DFT results

| Crystal | Space group | Theory | Remark | E$_{form}$ [eV atom⁻¹] | measured |
|---|---|---|---|---|---|
| tetragonal spinel Mn$_2$ZnO$_4$ | - | optB88-vdW | - | -1.85 | formation enthalpy = -1337 kJ/mol (hetaerolite, 298.15 K) |
| tetragonal InAgS$_2$ | - | LAK | - | -0.71 | - |
| weissbergite (TlSbS$_2$) | P-1 | rVV10 | - | -0.39 | - |
| Sn2P2Se6 | P21/c | r2SCANh | - | -0.29 | - |
| marcasite FeTe$_2$ | Pnnm | revPBE+D3 | - | -0.29 | formation enthalpy = -17.2 kcal/mol (298 K) |
| Tl4PbTe3 | I4/mcm | rev-vdW-DF2 | - | -0.32 | - |
| beta-pyrochlore Os$_2$KO$_6$ | - | r2SCAN+D3 | - | -1.32 | - |
| cubic Si$_3$N$_4$ | - | revPBE | - | -0.75 | formation enthalpy = -776 kJ/mol (powder, oxide melt drop solution calorimetry) |
| tetradymite-type Sb2Te2Se | R-3m | optB88-vdW | - | -0.18 | - |
| AlVTe2O8 | P21/c | SCAN | - | -2.01 | - |
| CsCl-type TlI | Pm-3m | optB86b-vdW | - | -0.63 | TlI (Cmcm): formation enthalpy = -29.6 kcal/mol, or -0.642 eV/atom (single crystal, 298 K) |
| Ag2MoO4 | Fd-3m | revPBE+D3 | D3 may have made this false | -1.07 | formation enthalpy = -838.2 kJ/mol (powder, 298.15 K, solution calorimetry) |
| L21 AlHfNi$_2$ | - | DFT (LDA) | - | -0.66 | formation enthalpy = -232.8 kJ/mol (high-temperature direct synthesis calorimetry) |
| α-Mg$_3$Sb$_2$ | - | PET-OMat (a learned potential that was trained on PBE), at its own relaxed structure and not DFT's | - | -0.35 | formation enthalpy = -68 kcal/mol, or -0.59 eV/atom |
| α-CoI$_2$ | P-3m1 | DFT-PBE | - | -0.01 | formation enthalpy = -88.7 kJ/mol, or -0.306 eV/atom (298 K) |
| cyanospinel K$_2$CdC$_4$N$_4$ | - | r2SCAN+D3 | - | -0.12 | - |
| Co$_3$LuB$_2$ | P6/mmm | HSE06+D3 | - | -0.37 | - |
| Y3Sc2Al3O12 | Ia-3d | PBE0 | - | -3.58 | - |
| trigonal Cs$_3$Sb$_2$Cl$_9$ | P321 | r2SCAN+D3 | - | -1.70 | - |
| zinc-blende ZnS | F-43m | DFT-HSE06 | - | -0.97 | formation enthalpy = -205.98 kJ/mol (298 K, more stable of two crystalline forms) |
| In$_2$Na$_2$GeS$_6$ | Cc | vdW-DF2 | - | -0.84 | - |
| CoCO3 | R-3c | r2SCAN+U | - | -1.52 | formation enthalpy = -172.7 kcal/mol, or -1.498 eV/atom (298 K) |
| HgTlCl$_3$ | Pnma | PBE+D3 | D3 may have made this false | -0.91 | - |
| Ba3ThSe7 | Imm2 | LAK | - | -1.87 | - |
| chalcopyrite CuGaTe2 | I-42d | OFR2 | - | -0.30 | formation enthalpy = -168.2 kJ/mol |
| SnGaKSe$_4$ | I222 | SCAN | - | -0.78 | - |
| BaMn2P2 | I4/mmm | SCAN | - | -1.00 | - |
| monoclinic LiBO$_2$ | - | PBE0 | - | -2.48 | formation enthalpy = -1019.2 kJ/mol (298.15 K) |
| chalcopyrite CdGeAs2 | I-42d | HSEsol | - | -0.14 | formation enthalpy = -64.8 kJ/mol |
| Pt$_3$Ta | P2$_1$/m | PET-MAD (a learned potential that was trained on r2SCAN), at its own relaxed structure and not DFT's | - | -0.76 | - |
| rhodochrosite (manganese(II) carbonate) | R-3c, No. 167 | DFT-r2SCAN | - | -1.74 | formation enthalpy = -211 kcal/mol, or -1.83 eV/atom (298 K) |
| Zn$_2$P$_2$S$_6$ | C2/m | r2SCANh | - | -0.55 | - |